Calculated properties

| Formula | Space group | System | observed | Theory | Remark | Result |
|---|---|---|---|---|---|---|
| RuNiSrGe₂ | I4̄m2 | -1.6% (100) biaxial strain | - | r²SCAN | - | DOS near EF (about ±0.2 eV) 0.334 states/eV per atom; E(ε) − E(0) 4.762 meV atom⁻¹; mean in-plane normal stress in the tension-positive convention -2.445 GPa |
| Ti₃Sc₂N₄ | P3̄m1 | under biaxial strain of +2% in the (0001) plane, other dimensions fixed | - | LDA | - | DOS near EF (about ±0.2 eV) 0.493 states/eV per atom |
| V8Pt | I4/mmm | - | - | HSE06 | - | DOS near EF (about ±0.2 eV) 0.718 states/eV per atom |
| NbHf₂C₂N | Imm2 | - | - | r²SCAN | - | E_f -1.27 eV atom⁻¹ |
| SiSe2 | I-42d | - | SiSe2 (phase not stated): formation enthalpy -177.6 kJ/mol (single crystal, 298.15 K, fluorine combustion calorimetry) | RPA@r2SCAN | doubtful: it includes the strain energy of another functional's geometry | E_f -0.51 eV atom⁻¹ |
| C₂₆H₃₄N₄ | P1̄ | P = 2 GPa | - | SCC-DFTB+LJ (tight binding) | - | theoretical minimum direct energy gap 1.954 eV |
| carbon bisulfide | Pnma | P = 1.5 GPa | CS2 (Cmce) at ambient pressure: highest zone-centre phonon 1530 cm⁻¹ (ATR infrared) | HSE06+D3 | without LO-TO splitting | top zone-centre optical mode 1578 1/cm |
| Hg₃Ir₄Si | I4/mmm | - | - | r²SCAN | - | B0 198 GPa |
| VMo2O8 | P-3m1 | - | - | r2SCAN+rVV10+SOC | - | theoretical E_gap 0.00 eV |
| GaAlMo₄W₂ | P1̄ | chemically ordered, P1̄ | - | SevenNet-0 (machine-learned potential) | - | transverse sound velocity vt of the polycrystalline aggregate 2.784 km s⁻¹; Debye characteristic temperature from elastic data 373.5 K |
| Ga3Al4BN8 | P3m1 | - | - | PBEsol | - | theoretical E_gap 2.83 eV |
| SnInCu | R3̄m | - | - | PBEsol | - | E_f 0.05 eV atom⁻¹ |
| PdLaSi₂ | Cmcm | - | - | r2SCAN+SOC | - | E_f -0.90 eV atom⁻¹ |
| Ba3ZnP2O | P4/mmm | at 4.5 GPa | - | GW (G0W0 from r2SCAN) | - | theoretical minimum direct energy gap 1.111 eV |
| Cu₄AuLa | F4̄3m | - | - | r²SCAN | - | theoretical E_gap 0.00 eV |
| AuPd₂Pt | P4/mmm | - | - | PBEsol | - | DOS near EF (about ±0.2 eV) 1.490 states/eV per atom; avg. Fermi velocity vF 2.752 10⁵ m/s; Voigt–Reuss–Hill shear modulus 55.47 GPa; Hill-averaged Young's modulus 153.3 GPa; stiffness matrix element C11 314.8 GPa; stiffness matrix element C12 144.7 GPa |
| X2-yttrium oxyorthosilicate | C2/c | -2% (001) biaxial strain | - | PBEsol | doubtful | reciprocal of the direction-averaged inverse hole effective mass 2.107 m_e |
| GeBi₂Sb₂Te₇ | P3̄m1 | uniaxially strained by -1.5% along [112̄0] | - | rev-vdW-DF2 | - | a 4.340 Å; cell parameter along the c axis 23.99 Å; mass density 6.972 g/cm3; mean distance to the closest neighbouring atom 3.050 Å; min. Bi–1NN distance 3.068 Å; longest Bi–neighbour distance in the first coordination sphere 3.253 Å |
| copper monoxide | R3m | - | CuO (C2/c): volume 9.85 Å³/atom (diffraction) | PBEsol+D3(BJ) | - | average volume per atom 10.8 Å³/atom |
| IrMn₅ | Amm2 | with the lattice vectors of Mn₅Ni | - | LDA | - | DOS near EF (about ±0.2 eV) 1.042 states/eV per atom |
| Rh5RuAl6 | Cmmm | - | - | HSE12 | - | average volume per atom 13.0 Å³/atom |
| Sn₂Mo | Fddd | - | - | SevenNet-0 (machine-learned potential) | - | Voigt–Reuss–Hill shear modulus 27.59 GPa; Hill-averaged Young's modulus 76.24 GPa; Poisson's ratio (Voigt–Reuss–Hill average) 0.382; polycrystalline longitudinal sound velocity 4.097 km s⁻¹; transverse sound velocity vt of the polycrystalline aggregate 1.791 km s⁻¹; Debye characteristic temperature from elastic data 216.7 K |
| InY₃Mg₂ | P3̄m1 | - | - | PBEsol | - | E_f -0.29 eV atom⁻¹ |
| VCrB2 | Amm2 | +1.5% biaxial strain in the (001) plane | - | PBEsol | - | average volume per atom 8.7 Å³/atom |
| manganous fluoride | I4/mmm | - | - | TM | - | total magnetic moment per atom 0.00 Bohr magnetons per atom |
| Sr2PdLiAs2 | Pmma | - | - | MACE-MPA-0 (machine-learned potential) | - | transverse sound velocity vt of the polycrystalline aggregate 2.310 km s⁻¹; Debye characteristic temperature from elastic data 266.7 K |
| Ni₂CuPtFe | Cm | R3m ordering, 40% unlike pairs | - | r²SCAN | - | DOS near EF (about ±0.4 eV) 0.810 states/eV per atom; spin polarization around the Fermi energy -59.09 %; maximum atom-resolved spin moment 3.006 Bohr magnetons |
| Mg6Te5Se | C2/m | -1.2% uniaxial strain along [010] | - | PBEsol | doubtful | average electron effective mass 0.22 m_e |
| Zr4CoGa | P4/mcc | - | - | r²SCAN | - | DOS near EF (about ±0.4 eV) 1.190 states/eV per atom |
| Mo₅Zr | Cmmm | - | - | PBEsol | - | Debye characteristic temperature from elastic data 422.2 K |
| Ta₃Hf₃Si₄ | Amm2 | - | - | LAK | - | theoretical E_gap 0.00 eV |
| NiCdOS | P4/nmm | - | - | PBEsol | - | average volume per atom 15.0 Å³/atom |